DFT results

[DFT (PBE)] BaScSiH (space group P-6m2): cell volume per atom = 22.7 Å³ per atom
[DFT-LDA] In2GaAlP4 (space group P-4m2): cell volume per atom = 22.2 Å³ per atom
[DFT (PBEsol)] InAl2P3 (space group Imm2): cell volume per atom = 21.9 Å³ per atom
[revPBE] Mg2CdZnSe4 (space group Pm), under uniaxial strain of +1% in the [100] direction: cell volume per atom = 27.7 Å³ per atom
[DFT (PBEsol)] Ba4Ti3O10 (space group Cmce): cell volume per atom = 13.6 Å³ per atom
[vdW-DF2] silica (space group Pna21): cell volume per atom = 14.1 Å³ per atom [observed: SiO2 (P3221): volume = 13.03 Å³/atom (diffraction)]
[MACE-MPA-0 (machine-learned potential)] La2Sc2SnSi (space group I4mm), (001)-plane biaxial strain: +1%: cell volume per atom = 27.6 Å³ per atom
[r2SCAN meta-GGA] HgPtBi (space group P4/nmm), at 1.5 GPa: cell volume per atom = 21.6 Å³ per atom
[PET-OMat-S (machine-learned potential)] lanthanum hexaboride (space group Pm-3m), (001)-plane biaxial strain: -1.5%: cell volume per atom = 10.0 Å³ per atom [observed: unstrained LaB6 (Pm-3m): volume = 10.26 Å³/atom (diffraction)]
[DFT (PBEsol)] vacancy-ordered double perovskite Rb2WCl6 (space group Fm-3m): cell volume per atom = 26.4 Å³ per atom [observed: volume = 27.42 Å³/atom (293 K, diffraction)]
[r2SCAN meta-GGA] PZT 50/50 (space group I4mm) (remark: doubtful: it relaxed to a cell whose proportions differ from the given one's by over 8%): cell volume per atom = 13.5 Å³ per atom
[MS2] boron nitride (space group P-6m2): cell volume per atom = 5.8 Å³ per atom [observed: BN (F-43m): volume = 5.91 Å³/atom (diffraction)]
[PET-MAD-S 1.6 (machine-learned potential)] PtPdNi2Si4 (space group Pm), (001)-plane biaxial strain: +2.4%: cell volume per atom = 13.7 Å³ per atom
[DFT (PBE)] LaPd3Se4 (space group Pm-3n), (110)-plane biaxial strain: +1.5%: cell volume per atom = 22.9 Å³ per atom
[DFT (PBE)] SnHfSiO6 (space group P2221), P2221-ordered, unlike-pair fraction 0%: cell volume per atom = 20.3 Å³ per atom
[DFT (PBEsol)] Pb2Cd4Se3Te3 (space group P3m1): cell volume per atom = 34.4 Å³ per atom
[PBE+D3(BJ)] lanthanum lutetium oxide (space group P3m1), under uniaxial strain of +1.6% in the [0001] direction: cell volume per atom = 14.7 Å³ per atom
[DFT (PBE)] CuPt-ordered GaAlAs2 (space group R3m): cell volume per atom = 23.8 Å³ per atom
[DFT (PBE)] Sn2Si3 (space group Cm), +2% biaxial strain in the (001) plane: cell volume per atom = 27.1 Å³ per atom
[r2SCAN+rVV10] W2Mo2Se7Te (space group Cm), (100)-plane biaxial strain: +1.5%: cell volume per atom = 21.8 Å³ per atom
[EAM (force field)] NiPt (space group R-3m): cell volume per atom = 12.7 Å³ per atom
[PET-MAD-S 1.6+D3(BJ) (machine-learned potential)] wurtzite GaN (space group P63mc), +1% biaxial strain in the (0001) plane: cell volume per atom = 11.4 Å³ per atom [observed: unstrained GaN (P63mc): volume = 11.52 Å³/atom (diffraction)]
[r2SCAN+D3(BJ)] sulvanite-type copper tantalum selenide, under uniaxial strain of +1.6% in the [111] direction: cell volume per atom = 22.2 Å³ per atom
[DFT-LDA] Se2S (space group C2), (001)-plane biaxial strain: -1%: cell volume per atom = 21.6 Å³ per atom
[DFT (PBEsol)] sodium thioantimonate (space group I-43m): cell volume per atom = 22.5 Å³ per atom [observed: Na3SbS4 (P-421c): volume = 23.39 Å³/atom (diffraction)]
[DFT (PBE)] TaVS5 (space group Pm), P = 10 GPa (remark: doubtful: it relaxed to a cell whose proportions differ from the given one's by over 8%): cell volume per atom = 17.5 Å³ per atom
[rev-vdW-DF2] GaGe2SbTe5 (space group P3m1): cell volume per atom = 28.4 Å³ per atom
[PET-OMat-S (machine-learned potential)] Nb8Ni2SiSb (space group P422): cell volume per atom = 17.1 Å³ per atom
[DFT (PBEsol)] VCo2NiSi2 (space group Pmn21): cell volume per atom = 11.3 Å³ per atom
[r2SCAN meta-GGA] In3GaS4 (space group Cmmm): cell volume per atom = 21.9 Å³ per atom
[DFT-LDA] MnFe2Ge (space group Fm-3m): cell volume per atom = 10.7 Å³ per atom
[PET-MAD-S 1.6 (machine-learned potential)] HfSSe (space group R3m), under uniaxial strain of +1% in the [1-100] direction: cell volume per atom = 24.6 Å³ per atom